With r²SCAN+rVV10, we obtain for KInGeTe4 (I-4) a formation energy of -0.48 eV/atom. Calculations on W2Tb2C3 (C2/m) with PBEsol, quasi-harmonic to first order yield a mean linear thermal expansion at 300 K by PBEsol of 5.4 10⁻⁶/K, a mean linear thermal expansion from 300 to 1000 K by PBEsol of 6.3 10⁻⁶/K, a mean Grüneisen parameter at 300 K by PBEsol of 1.25 and a thermal pressure coefficient at 300 K by PBEsol of 2.81 MPa/K. With rev-vdW-DF2, we obtain for BeIBr (Pmc2_1) a calculated band gap of 2.66 eV. With r²SCAN+rVV10, from the optical spectrum, we obtain for PtLu2 (Pnma) a plasma energy of the free electrons of 2.50 eV. Calculations on YNaCl4 (P-1) with hybrid DFT (HSE06) yield a calculated least direct gap of 5.87 eV. With DFT (r2SCAN), we obtain for ThSb (Fm-3m) a density of 9.07 g/cm³, an energy above competing phases of -66 meV/atom, a cohesive energy of 5.34 eV/atom and a states at Fermi level of 0.74 per eV per atom. With r²SCAN, of the electrons alone, we obtain for NaAu3S2 (R-3m) a refractive index of 2.229. Calculations on LiPtSb (F-43m) with DFT (PBEsol) yield a formation energy of -0.58 eV/atom. With DFT (r2SCAN), we obtain for ScMgBaF7 (Amm2) a magnetic moment of 0.00 μB/atom. Calculations on ZnNa2SiS4 (I-4) with DFT (r2SCAN) yield a density of 2.52 g/cm³, an energy above competing phases of 17 meV/atom and a cohesive energy of 3.64 eV/atom. With r²SCAN+rVV10 with independent particles and HSE06's gap, where absorption reaches 1 per μm, we obtain for TaCuRb2S4 (Fddd) (remark: by direct transitions alone, 0.35 eV above the indirect gap) a photon energy at which absorption reaches 1 per μm of 3.29 eV. With DFT (PBEsol), we obtain for ThBC (C2/m) a logarithmic mean energy of the phonons that couple of 26.7 meV, a London penetration depth without defects of 60 nm, a coherence length without defects of 96 nm, a spread of the superconducting gap over the Fermi surface of 35 % and a product of λ and the phonons' mean square energy of 1186 meV². With DFT (r2SCAN), we obtain for Bi2TlLi3 (P-3m1) a magnetic moment of 0.00 μB/atom. Calculations on CdTiB2O6 (R-3) with DFT (r2SCAN) yield an electronic permittivity by r2SCAN of 4.29. Calculations on Cu3Se2S (P-6m2) with DFT (r2SCAN) yield a formation energy of -0.24 eV/atom. Calculations on NbAlO3 (P-6m2) with hybrid DFT (HSE06) yield a calculated band gap of 1.89 eV. With r²SCAN+rVV10, we obtain for RbBrO3 (R3m) a density of 4.12 g/cm³, an energy above competing phases of 97 meV/atom and a cohesive energy of 2.91 eV/atom. With r²SCAN+rVV10, we obtain for BiNaRb2F6 (Fm-3m) a density of 4.84 g/cm³, an energy above competing phases of 21 meV/atom and a cohesive energy of 3.94 eV/atom. Calculations on perovskite-type NbRbO3 (Amm2) with DFT (r2SCAN) yield a volume of 13.8 Å³/atom. Measurements on it find a volume of 13.63 Å³/atom (300 K, diffraction). With DFT (r2SCAN), we obtain for TaSb2 (C2/m) a volume of 22.7 Å³/atom. Calculations on ZrSrK2F8 (I4/mmm) with DD-r²SCANH with spin-orbit coupling yield an excess of the least direct gap over the band gap by DD-r2SCANH of 0.00 eV. With DFT (r2SCAN), we obtain for Y3GaBr3 (Pm-3m) a phonon-limited resistivity at 300 K along the best direction in r2SCAN of 33.66 μΩ cm, a ratio of the highest to the lowest resistivity by direction in r2SCAN of 1, a phonon-limited resistivity at 77 K by Ziman's formula of 5.68 μΩ cm, a rise of the phonon-limited resistivity with temperature at 300 K in r2SCAN of 0.36 % per K, a Drude lifetime of the electrons at 300 K in r2SCAN of 18.0 fs and a plasma energy in r2SCAN of 2.84 eV. Calculations on CaZnPb (P63mc) with DFT (r2SCAN) yield a density of 6.98 g/cm³, an energy above competing phases of -12 meV/atom, a cohesive energy of 2.62 eV/atom and a states at Fermi level of 0.10 per eV per atom. Calculations on Tl2NaCsCl6 (R3) with r²SCAN+rVV10 yield a density of 4.48 g/cm³ and a cohesive energy of 3.01 eV/atom.